Ti3Ir2Si3 (Cmcm), neutral Ti vacancy (10-fold site), 48-atom cell / PBEsol / near-Fermi-level density of states (DOS, window half-width ≈ 0.4 eV): 0.669 states/eV per atom
KNa2P(100) slab (Pmmn), 14.7 Å thick / GW (G0W0 from r2SCAN) / computed Eg (direct): 1.204 eV
ZnTiF6 (R-3), (11-20) surface, 13.3 Å film / HISS / electron affinity (EA): 6.1 eV
AlB2-type CrB2 / optPBE-vdW / near-Fermi-level density of states (DOS, window half-width ≈ 0.4 eV): 0.701 states/eV per atom / degree of spin polarisation around EF: 40.44 % / largest on-site spin moment: 1.178 Bohr magnetons [measured: ordered moment = 0.5 μB (for Cr, in a cycloidal order, by neutron scattering, on a very thin sample)]
CsRb2IrO4 (I-4m2), neutral O interstitial, 32-atom cell, from the pure elements / vdW-DF-C09 (remark: doubtful: it includes the strain energy of another functional's geometry) / defect formation energy: -0.9 eV
YSc4Ni5 (P4/mmm) / r2SCAN / a-axis lattice constant: 3.198 angstrom / lattice parameter c: 15.91 angstrom / ρ: 5.737 g/cm³ / average nearest-neighbor distance: 2.728 angstrom / average bond length from Y to its 14 closest atoms: 3.064 angstrom
K3Sb2(110) slab (C2/c), 6.4 Å thick / r2SCAN / surface formation energy: 0.2 J/m^2
ordered Sn0.25Si0.75(010) slab (Imm2), H-terminated 13.2 Å slab / r2SCAN+rVV10 / valence band maximum below the vacuum level: 4.4 eV